Simulation summary

Q: What does vdW-DF3-opt2 give for Ca2MgS3 (#164)?
A: The volume is 20.9 Å³/atom.

Q: What does DFT (PBEsol) give for Tl2PtIBr5 (I4mm)?
A: The volume is 30.4 Å³/atom.

Task: estimate the DFT (PBEsol) result for Al3BiSb2O6 (C2/m).
Answer: volume 13.1 Å³/atom

In experiments on unstrained TiO2 (P42/mnm), the volume is 10.41 Å³/atom (diffraction).
Task: estimate the r2SCAN meta-GGA result for columbite TiO2 (-1.2% uniaxial strain along [010]).
Answer: volume 10.2 Å³/atom

Task: estimate the PET-OMat-S (machine-learned potential) result for NiRu (#123).
Answer: volume 12.3 Å³/atom

Q: What does optPBE-vdW give for TaRhPdAg (Pmmm)?
A: The volume is 16.1 Å³/atom.

As measured, Sb (R-3m) has a volume of 30.20 Å³/atom (diffraction).
Q: What does DFT-LDA give for Sb (I4/mmm)?
A: The volume is 27.0 Å³/atom.

Task: estimate the optB88-vdW result for Ru2CoAl3 (#123).
Answer: volume 12.9 Å³/atom

Q: What does PET-OMAD-S (machine-learned potential) give for HfRuC (P-62m)?
A: The volume is 12.2 Å³/atom.

Task: estimate the DFT (PBEsol) result for PtPd2Cd (#65).
Answer: volume 15.5 Å³/atom

Q: What does DFT-LDA give for CsPdO6Br (P312)?
A: The volume is 15.6 Å³/atom.

Q: What does HSE03 give for Hf3ZrV4Sn4 (#38) (remark: doubtful: the cells may differ in a second way, such as a distortion that only some of them made, so their differences needn't come from the stated change)?
A: The volume is 19.2 Å³/atom.

Task: estimate the r2SCAN meta-GGA result for MgZrIrIn (#216) (+3% biaxial strain in the (001) plane).
Answer: volume 18.3 Å³/atom

Q: What does optPBE-vdW give for Pt2Se3Te (P3m1)?
A: The volume is 23.0 Å³/atom.

Task: estimate the r2SCAN+D3(BJ) result for TaMoS3Te (#156) (+1% biaxial strain in the (0001) plane).
Answer: volume 20.7 Å³/atom

Task: estimate the PET-OMat-S (machine-learned potential) result for YSc2AlN4 (#166) (at 9 GPa).
Answer: volume 11.0 Å³/atom